Simulation summary

orthorhombic IrTiGe2 [Pmn2_1] by PET-OMat-S (machine-learned potential) → energy of formation -0.42 eV/atom
trigonal GaIn5Se5S [P3m1], +1.5% uniaxial deformation along [1-100] by PBEsol+D3 → energy relative to the unstrained cell 1.007 meV/atom, uniaxial stress, positive in tension 0.908 GPa
cubic CuSc [Pm-3m], with the lattice vectors of ScAg by DFT-PBE → density of states within about 0.2 eV of the Fermi level 0.825 states/eV per atom, mean Fermi velocity 4.244 10⁵ m/s, shear modulus (Hill average) 28.48 GPa, Young's modulus (Hill average) 69.60 GPa, elastic constant C11 77.81 GPa, elastic constant C12 23.65 GPa
monoclinic Al2InSc3N6 [Cm] by DFT-PBE (remark: doubtful: it includes the strain energy of another functional's geometry) → energy of formation -1.23 eV/atom
zinc-blende CuCl [F-43m] by r2SCAN+D3(BJ) → computed band gap 0.97 eV; vs experiment: band gap 3.4 eV (zincblende)
Mo2Co [Fm-3m], at 8 GPa by DFT-PBEsol → lattice constant a 5.610 Å, density 9.438 g/cm³, mean distance to the nearest neighbour 2.429 Å, shortest distance from Co to its first shell of neighbours 2.429 Å, longest distance from Co to its first shell of neighbours 2.429 Å, change in volume -3.234 %
hexagonal Al2ScAs3 [P-6m2], with the lattice vectors of ScAl2P3 by MS2 → density of states within about 0.2 eV of the Fermi level 0.191 states/eV per atom
α-caesium chloride, at 0.5 GPa by DFT (LDA) → static permittivity 7.0; vs experiment: CsCl (Pm-3m) at ambient pressure: static permittivity 7.2